Calculated properties

* PdAuSn8 (C222), (010) surface, 5.9 Å film: GGA-PBE (remark: doubtful: the k-mesh, or the interpolation on it, may be too coarse) E_vac − E_F 4.13 eV
* (110) FeNiS₄ surface (P2/m), slab thickness = 5.4 Å: optB88-vdW (remark: doubtful) E_vac − E_F 4.89 eV
* Pt2Rh (P-3m1), (0001) surface, 6.8 Å film: GGA-PBE E_vac − E_F 5.61 eV
* (010) titanium monosilicide surface (Cmmm), slab thickness = 6.3 Å: GGA-PBE E_vac − E_F 3.57 eV
* ordered W₀.₅Mo₀.₅, (001)-oriented slab, ~9 Å thick ({110} of the parent cubic lattice), outermost Mo replaced by Ru: GGA-PBE E_vac − E_F 4.73 eV
* (001) rock-salt indium monotelluride surface, slab thickness = 9.2 Å: GGA-PBE E_vac − E_F 4.30 eV
* TiW3Te6S2, sheet: HSE06 hybrid DFT (remark: doubtful: this k-mesh is coarse for a metal) E_vac − E_F 4.68 eV
* (100) PtPdGeSi surface (Pmn2₁), slab thickness = 5.4 Å: PBE+SOC E_vac − E_F 4.62 eV
* PdNiGe2 (P21/m), (010) surface, 7.0 Å film: BLYP E_vac − E_F 4.17 eV
* LaCd, (110)-oriented slab, t ≈ 11 Å, outermost Cd atoms replaced with Hg: AM05 E_vac − E_F 1.95 eV
* (110) FeCu surface (P4/mmm), slab thickness = 5.2 Å: GGA-PBEsol E_vac − E_F 4.56 eV
* (110) body-centered cubic niobium surface, slab thickness = 18.5 Å: GGA-PBEsol E_vac − E_F 4.62 eV [lab value: work function 4.96 eV (single crystal, (110) face, Kelvin probe force spectroscopy)]
* Ge2SiC (Pmn21), (100) surface, 6.2 Å film: GGA-PBEsol E_vac − E_F 4.44 eV
* NbBiCl (P3m1), sheet, 1 layer: r2SCAN meta-GGA (remark: doubtful) E_vac − E_F 3.85 eV
* (110) CrAu₄ surface (I4/m), slab thickness = 9.2 Å: PW91 E_vac − E_F 5.06 eV
* (110) divanadium nitride surface (I4₁/amd), slab thickness = 5.6 Å: WC E_vac − E_F 3.65 eV
* TaW (Cmmm), (010) surface, 6.9 Å film: GGA-PBE E_vac − E_F 4.81 eV
* graphite (C) (P63/mmc), sheet, 3 layers: revTPSS (remark: doubtful) E_vac − E_F 4.19 eV [lab value: C (graphene, P63/mmc): work function 4.6 eV (monolayer)]
* nickel monosilicide, (001)-oriented slab, t ≈ 11 Å, outermost Si atoms replaced with Ge: DFT-LDA E_vac − E_F 4.37 eV
* (001) wolframite-type nickel tungstate surface, slab thickness = 9.7 Å: DFT-LDA E_vac − E_F 6.18 eV
* (110) α-lanthanum dicarbide surface, slab thickness = 11.0 Å: GGA-PBEsol E_vac − E_F 2.53 eV
* (101) CuAl2-type Ta₂Ni surface, slab thickness = 3.8 Å: GGA-PBE E_vac − E_F 4.23 eV
* (11-20) ordered Ga₀.₅Al₀.₅Sb surface (R3m), slab thickness = 6.5 Å: GGA-PBE (remark: doubtful) E_vac − E_F 4.58 eV
* ordered GeSe₀.₇₅Te₀.₂₅, Li_Ge (next to 2 Se and 1 Te) in a sheet, 1 of 16 replaced: GGA-PBEsol (remark: doubtful) E_vac − E_F 4.35 eV
* (11-20) AlB2-type yttrium diboride surface, slab thickness = 11.5 Å: GGA-PBEsol E_vac − E_F 2.97 eV
* (0001) LiZn₃ surface (P6₃/mmc), slab thickness = 6.6 Å: GGA-PBE E_vac − E_F 4.18 eV
* (110) Ir₄Pt surface (I4/m), slab thickness = 12.9 Å: GGA-PBEsol E_vac − E_F 5.21 eV
* (110) CoRhAl₂ surface (P4/mmm), slab thickness = 6.2 Å: GGA-PBE E_vac − E_F 4.79 eV
* (100) Fe₂Co₄Ni surface (C2/m), slab thickness = 9.9 Å: GGA-PBEsol E_vac − E_F 4.59 eV
* yttrium monobromide (P-3m1), 2D slab, 3L: r2SCAN+SOC E_vac − E_F 4.51 eV
* CoFe, (110)-oriented slab, t ≈ 10 Å, outermost Fe atoms replaced with Pt: GGA-PBEsol E_vac − E_F 5.48 eV
* (111) silver surface (Fm-3m), slab thickness = 12.0 Å: DFT-LDA E_vac − E_F 4.85 eV [lab value: work function 4.6 eV (single crystal, (111) face, UPS secondary electron cutoff)]